Calculated properties

Within r2SCAN, YCu3P2 (P-3m1) is found to have a volume per atom of 14.9 Å³ per atom.
Experiment gives TlAgSe (phase not stated) a formation enthalpy of -75.8 kJ/mol, or -0.262 eV/atom (298 K, EMF). Within rev-vdW-DF2, TlAgSe (P4/nmm) is found to have an E_form of -0.23 eV per atom.
Within HSE06, ScInN2 (P-421m) (2 + 2 superlattice) is found to have a calculated band-gap energy of 2.62 eV.
NbMoS4 (R3m) (1:1 superlattice) was studied in LDA, where its mean density of states in a window of roughly ±0.4 eV centred on E_F equals 0.380 states/eV per atom.
CdPbZr6 (P4/nmm) (2:2 superlattice) was studied in PET-MAD-S 1.6 (machine-learned potential), where its G_VRH equals 37.83 GPa, its VRH Young's modulus equals 99.02 GPa, its ν_H equals 0.309, its longitudinal wave velocity of the polycrystalline aggregate equals 4.143 km s⁻¹, its shear sound speed (polycrystalline) equals 2.180 km s⁻¹ and its elastic-constant Debye temperature T_D equals 256.7 K.
Within r2SCAN+D3(BJ), ordered BiSeI0.5Cl0.5 (P3m1) (2:2 superlattice) is found to have a G_VRH of 12.28 GPa, a VRH Young's modulus of 31.27 GPa and a ν_H of 0.273.
rutile-type RuO2 was studied in PBEsol+DMFT, where its highest long-lived on-site d-electron moment in the paramagnetic (PM) phase equals 0.689 μ_B, its largest instantaneous d-shell magnetic moment equals 1.673 μ_B and its quasiparticle mass renormalization equals 1.722.
Within r2SCAN, NiPtAuZn (P4/mmm) (2:2 superlattice) is found to have a mean density of states in a window of roughly ±0.4 eV centred on E_F of 0.603 states/eV per atom, a spin polarization near the Fermi level of -40.55 % and a maximum site-projected spin moment of 0.824 μ_B.
ZrV2Mn (P4/mmm) was studied in BEEF-vdW, where its mean density of states in a window of roughly ±0.4 eV centred on E_F equals 1.121 states/eV per atom.
Within PBEsol, ordered BaMo0.5W0.5O4 (P2/c) (2:2 superlattice) is found to have a volume per atom of 16.5 Å³ per atom.
Within HSE06, Nb3Tl (Pm-3n) (remark: doubtful: it includes the strain energy of another functional's geometry) is found to have an E_form of 0.12 eV per atom.
Hf2Zr2MnFe3 (P4/mmm) (4:4 superlattice) was studied in MACE-MPA-0 (machine-learned potential), where its elastic modulus C44 equals 57.51 GPa, its ν_H equals 0.282, its longitudinal wave velocity of the polycrystalline aggregate equals 4.838 km s⁻¹, its shear sound speed (polycrystalline) equals 2.667 km s⁻¹ and its elastic-constant Debye temperature T_D equals 352.6 K.
Within r2SCAN, ordered Ba0.5Sr0.5Mg2CuIn (P4mm) (2:2 superlattice) (remark: doubtful: it includes the strain energy of another functional's geometry) is found to have an E_form of -0.18 eV per atom.
Ta5VPd2 (P-4m2) was studied in rMS-RPBEl, where its mean density of states in a window of roughly ±0.4 eV centred on E_F equals 0.920 states/eV per atom, its spin polarization near the Fermi level equals 12.25 % and its maximum site-projected spin moment equals 1.073 μ_B.
Ta4FeP (P4/mcc) was studied in MS0 (remark: doubtful: it includes the strain energy of another functional's geometry), where its E_form equals -0.35 eV per atom.
Within PET-OMAD-S (machine-learned potential), ordered Mg0.5Cd0.5S0.25Se0.75 (Cm) is found to have a bulk modulus B of 50 GPa.
Within r2SCAN+rVV10, ordered HfZrCSe0.5S0.5 (P-6m2) (1:1 superlattice) is found to have a mean density of states in a window of roughly ±0.4 eV centred on E_F of 0.213 states/eV per atom.
HfNbSeSTe2 (P3m1) (2:2 superlattice) was studied in r2SCAN+rVV10, where its elastic modulus C33 equals 39.77 GPa, its elastic modulus C44 equals 12.91 GPa and its ν_H equals 0.218.
ordered Ga0.5Al0.25In0.25Se0.5S0.5 (P3m1) (1:1 superlattice) was studied in SevenNet-0+D3(BJ) (machine-learned potential), where its bulk modulus B equals 27 GPa.
Within MACE-MPA-0 (machine-learned potential), La4PTeSe2 (P2/m) is found to have a bulk modulus B of 63 GPa.
CrFeCoRu (I-4m2) (1:1 superlattice) was studied in r2SCAN (remark: doubtful), where its mean density of states in a window of roughly ±0.4 eV centred on E_F equals 0.912 states/eV per atom, its spin polarization near the Fermi level equals -45.38 % and its maximum site-projected spin moment equals 2.986 μ_B.
Within BLYP, ReAlSi (P4/nmm) is found to have a volume per atom of 14.3 Å³ per atom.
Within r2SCAN+D3(BJ), a two-dimensional crystal of ordered InSe0.5S0.5 (bilayer, 0° twist, S atop In) is found to have an interlayer binding energy of the bilayer of 0.249 J/m².
In experiments on VB (orthorhombic, Cmcm), the density is 5.6 g/cm³ (theoretical density). VB (Pnma) was studied in r2SCAN, where its cell length a equals 5.653 Å, its unit-cell parameter b equals 2.968 Å, its c-axis lattice parameter equals 4.299 Å, its theoretical density equals 5.686 g cm⁻³, its average nearest-neighbor distance ⟨d_NN⟩ equals 2.008 Å and its V–neighbour distance averaged over the 7 closest atoms equals 2.248 Å.
In experiments on In0.5Ga0.5P (alloy, F-43m), the electron mass is 0.092 m_e (film, optically detected cyclotron resonance). Within r2SCAN, ordered In0.5Ga0.5P (Cmmm) (1:1 superlattice) (remark: doubtful) is found to have an electron band mass of 0.30 m_0.
In experiments on ZrGeO4 (I41/a), the bulk modulus is 238 GPa. ZrGeO4 (Cmmm) was studied in MACE-MPA-0 (machine-learned potential), where its bulk modulus B equals 196 GPa.
B2 RhAl (Pm-3m) was studied in r2SCAN, where its mean density of states in a window of roughly ±0.4 eV centred on E_F equals 0.320 states/eV per atom.
Within r2SCAN, PdPt2NiSi2 (P3m1) is found to have a theoretical density of 11.88 g cm⁻³, an average nearest-neighbor distance ⟨d_NN⟩ of 2.392 Å, a cell length a of 3.906 Å, a c-axis lattice parameter of 6.470 Å and a Si–neighbour distance averaged over the 7 closest atoms of 2.410 Å.
Within TM, a sheet of Po3Bi2 (two layers, turned 180°, Po over Po) is found to have a calculated direct band gap of 0.544 eV.
Within r2SCAN, ordered Hf0.5Zr0.5N (P6_3/mmc) is found to have a mean density of states in a window of roughly ±0.4 eV centred on E_F of 0.104 states/eV per atom.
Within MACE-MPA-0 (machine-learned potential), HfZrIr3Ni3 (Pmm2) (1:1 superlattice) is found to have a G_VRH of 114.8 GPa, a VRH Young's modulus of 293.1 GPa, an ω_max(Γ) of the simulation cell of 222.9 cm⁻¹, a ν_H of 0.277, a longitudinal wave velocity of the polycrystalline aggregate of 5.056 km s⁻¹ and a shear sound speed (polycrystalline) of 2.810 km s⁻¹.
GaBiSe (C2/m) was studied in MS0, where its electron band mass equals 0.22 m_0.